{"compound": "ordered Si0.5Ge0.5", "space_group": "R-3m, no. 166", "method": "GGA-PBE", "remark": "without LO-TO splitting", "ω_max(Γ) [cm^-1]": 457, "expt.": "Si0.5Ge0.5 (diamond-type random alloy, Fd-3m): highest zone-centre phonon = 490 cm⁻¹ (film, 300 K, Raman scattering)"}
{"compound": "Mg2CdO3", "space_group": "P-3m1", "method": "MACE-MPA-0 (machine-learned potential)", "formation energy [eV/atom]": -2.23}
{"compound": "stannite copper zinc tin sulfide", "system": "-0.8% isotropic strain within the (001) plane", "method": "GGA-PBE", "strain energy per atom [meV atom⁻¹]": 0.752, "mean in-plane stress σ_∥ (positive = tensile) [GPa]": -0.660}
{"compound": "La2MnTiO6", "space_group": "Fm-3m, no. 225", "method": "LDA", "density [g/cm3]": 7.174, "mean nearest-neighbour (NN) spacing [Å]": 2.049, "unit-cell edge length a [Å]": 7.613, "average Mn-site bond length (6 nearest neighbors) [Å]": 1.883}
{"compound": "TiGeSi2N4O2", "space_group": "P1", "system": "+2% uniaxial strain along [010]", "method": "GGA-PBEsol", "volume [Å3/atom]": 13.7}
{"compound": "aluminium antimonide", "space_group": "Pa-3, no. 205", "method": "LDA", "energy difference ΔE with respect to the zincblende phase [meV atom⁻¹]": 91.13}
{"compound": "ordered In0.75Ga0.25N", "space_group": "P3m1, no. 156", "system": "-0.5% isotropic strain within the (0001) plane", "method": "GGA-PBEsol", "strain energy per atom [meV atom⁻¹]": 0.681, "mean in-plane stress σ_∥ (positive = tensile) [GPa]": -1.355}
{"compound": "CaPbHfTiO6", "space_group": "Pm", "system": "at 3 GPa", "method": "r²SCAN", "remark": "doubtful: the cells may differ in a second way, such as a distortion that only some of them made, so their differences needn't come from the stated change", "volume [Å3/atom]": 12.7}